Simulation summary

Formula & Symmetry & System & Functional & Remark & Result & measured \\
\hline
InScN$_{2}$ & P$\bar{4}$m2 & on the lattice of GaScN2 & PBEsol & - & calculated E$_{g}$ 1.56 eV & - \\
HfTi$_{3}$O$_{8}$ & P$\bar{4}$m2 & - & PBE & - & formation energy from the elements -3.04 eV/atom & - \\
CdF$_{2}$ & - & 2D sheet, +1.6% uniaxial strain along a shortest lattice vector & RPBE & without LO-TO splitting & ω$_{max}$(Γ) 312 cm-1 & - \\
GdNi$_{9}$Sn$_{4}$ & I4/mcm & - & PBE+U & - & max. atomic spin moment m$_{s}$ 6.930 Bohr magnetons & - \\
Al4P2BiSb & Pmm2 & - & PBEsol & - & wavenumber of the lowest-lying optical phonon at the Brillouin zone centre (negative if imaginary) 47.02 cm-1 & - \\
InB$_{3}$N$_{2}$P$_{2}$ & Pmm2 & - & PBEsol+D3(BJ) & - & cell volume per atom 12.9 Å^3/atom & - \\
PbCdSe$_{2}$ & R3m & - & PBE & - & cell volume per atom 34.9 Å^3/atom & - \\
ZrTa$_{2}$C$_{3}$ & C2/m & +1.5% biaxial strain in the (001) plane & PBEsol & - & electronic density of states near the Fermi level (within about 0.4 eV) 0.301 states/eV per atom; E$_{strained}$ − E$_{unstrained}$ 9.176 meV per atom; average in-plane normal stress (+ tensile, − compressive) 8.583 GPa & - \\
K$_{2}$BrCl & P4/mmm & - & PBEsol & - & cell volume per atom 28.1 Å^3/atom & - \\
TaNbMo$_{2}$S$_{8}$ & Pm & - & GFN1-xTB (tight binding) & - & calculated E$_{g}$ 0.00 eV & - \\
Pb$_{4}$SnS$_{3}$Te$_{2}$ & I4mm & +1% uniaxial strain along [110] & PET-MAD-S 1.6 (machine-learned potential) & - & cell volume per atom 30.2 Å^3/atom & - \\
GeSi$_{5}$N$_{8}$ & I$\bar{4}$ & +1.6% biaxial strain in the (001) plane & LDA & - & CBM effective mass 0.63 mₑ & - \\
rutile HfO$_{2}$ & - & started as rutile & PET-OMAD-S (machine-learned potential) & - & cell volume per atom 12.4 Å^3/atom & HfO2 (P21/c): volume = 11.53 Å³/atom (diffraction) \\
tetragonal Ag$_{2}$HgI$_{4}$ & - & -1.2% biaxial strain in the (001) plane & GFN1-xTB (tight binding) & - & E$_{strained}$ − E$_{unstrained}$ 0.796 meV per atom; average in-plane normal stress (+ tensile, − compressive) -0.292 GPa & - \\
Na$_{3}$AsS$_{4}$ & P$\bar{4}$2$_{1}$c & - & PBE & - & unit cell dimension a 7.098 Å; length of lattice vector c 7.209 Å; D$_{calc}$ 2.489 g/cc; mean nearest-neighbor separation 2.465 Å; minimum first-shell distance around As 2.204 Å; maximum distance from As to its first-shell neighbors 2.204 Å & a = 7.041, c = 7.142 Å (298 K, powder XRD) \\
BiNbO$_{4}$ & Cmmm & at 4 GPa & PBEsol & - & calculated minimum direct energy gap 1.192 eV & BiNbO4 (P-1) at ambient pressure: band gap = 3.36 eV (powder, diffuse reflectance) \\